First-principles data

- L10 FePt in P4/mmm: MACE-MPA-0 (machine-learned potential) formation energy per atom -0.2 eV per atom; vs measured: formation enthalpy = -45.9 kJ/mol (give or take 0.02)
- Ru5Ni4 in I4/mmm: SevenNet-l3i5 (machine-learned potential) volume per atom 13 Å³ per atom
- Cr2S2ClI in Pmm2: HSE calculated bandgap 1.5 eV
- GaAlPAs in Pmm2, at 6 GPa: GW (G0W0 from r2SCAN) calculated minimum direct energy gap 2.147 eV